* Ru3Ir in No. 25: WC (remark: doubtful: it includes the strain energy of another functional's geometry) ΔEf -0.05 eV/atom
* PbSnTe2 in No. 51, -1% biaxial strain in the (001) plane: LAK (remark: doubtful) electronic density of states near the Fermi level (within about 0.2 eV) 0.069 states/eV per atom
* Sr2TiNbO6 in No. 123: SevenNet-0 (machine-learned potential) atomic volume 13.0 Å3/atom
* FeCo4 in C2/m, +3% uniaxial strain along [100], other dimensions held: GGA-PBEsol electronic density of states near the Fermi level (within about 0.2 eV) 1.028 states/eV per atom, spin polarisation in the vicinity of the Fermi level -69.28 %, maximum spin magnetic moment on a single atom 2.526 μB, longitudinal stress in uniaxial tension (+) or compression (−) 11.22 GPa
* HfSnGe2O8 in I-4, +1.6% uniaxial strain along [001]: mBJ calculated Eg 3.97 eV
* MnAl2TiO6 in R3, on the lattice of MnNi2TiO6: GGA-PBEsol maximum spin magnetic moment on a single atom 4.311 μB
* CsOs2O6 in Fd-3m, at 12 GPa: r2SCAN+D3(BJ)+SOC atomic volume 13.5 Å3/atom
* Cu3Au-type ScPt3: MACE-MPA-0 (machine-learned potential) longitudinal sound velocity vl (polycrystalline) 4.348 km/s, transverse sound velocity vt of the polycrystalline aggregate 2.277 km/s, Debye characteristic temperature from elastic data 299.3 K
* TiSi2 in No. 71: LDA electronic density of states near the Fermi level (within about 0.2 eV) 0.468 states/eV per atom, average electron speed at the Fermi level 5.819 10⁵ m/s
* PbSnAs2 in No. 187: LDA atomic volume 28.9 Å3/atom
* AlF3 in No. 221, +1.5% biaxial strain in the (111) plane: PBE+D3(BJ) static k value 5.0; vs lab value: unstrained AlF3 (R-3c): static permittivity 6
* SbOBr3 in No. 12: rVV10 calculated Eg 0.00 eV
* Co5Pt2Cu in No. 156, +0.5% biaxial strain in the (0001) plane: GGA-PBEsol out-of-plane strain normal to (0001) -0.346 %
* SnSi2C3 in No. 119, +2.4% biaxial strain in the (001) plane, other dimensions held: GGA-PBEsol average nearest-neighbor distance 1.980 Å, minimum distance from C to its nearest neighbors 1.939 Å, distance from carbon to the furthest atom in its first coordination sphere 2.162 Å
* ordered Sn0.5Ge0.5Se in No. 166, +3.6% uniaxial strain along [11-20]: optB86b-vdW calculated Eg 0.00 eV
* Ba2SrHf3O9 in No. 164: GGA-PBE atomic volume 14.6 Å3/atom
* cubic BaSnO3 in Pm-3m: HSE calculated Eg 1.97 eV; vs lab value: band gap 3.0 eV
* Hg2Zn3S3Se2 in No. 160: revTPSS (remark: doubtful: so small a gap may close between the k-points) calculated Eg 0.09 eV
* RuMoNiSi6 in I4mm, at 4.5 GPa: LDA electronic density of states near the Fermi level (within about 0.2 eV) 0.349 states/eV per atom
* ordered Ga1.5Al0.5O3 in No. 8, -0.8% biaxial strain in the (001) plane: GGA-PBEsol lattice parameter a 12.10 Å, b-axis lattice constant 3.001 Å, c-axis lattice parameter 5.795 Å, density 5.392 g/cm^3, average nearest-neighbor distance 1.833 Å, minimum distance from Ga to its nearest neighbors 1.822 Å
* CdCl2-type NiCl2 in R-3m: GGA-PBEsol magnetization M 0.67 μ_B/atom
* NbP in No. 187: GGA-PBEsol (remark: without LO-TO splitting) highest Γ-point phonon frequency 370 cm⁻¹; vs lab value: NbP (non-centrosymmetric body-centred tetragonal (NbAs type), I41md): highest zone-centre phonon 389.2 cm⁻¹ (single crystal, 300 K, polarized micro-Raman)
* alpha-LiAlO2 in No. 166, -1.5% uniaxial strain along [0001], other dimensions held: r²SCAN calculated Eg 7.54 eV
* TiSi in No. 65, +3.38% shear strain between [010] and [001]: PW91 electronic density of states near the Fermi level (within about 0.2 eV) 0.576 states/eV per atom, average electron speed at the Fermi level 4.164 10⁵ m/s, strain-induced change in total energy -0.465 meV/atom, shear stress -0.141 GPa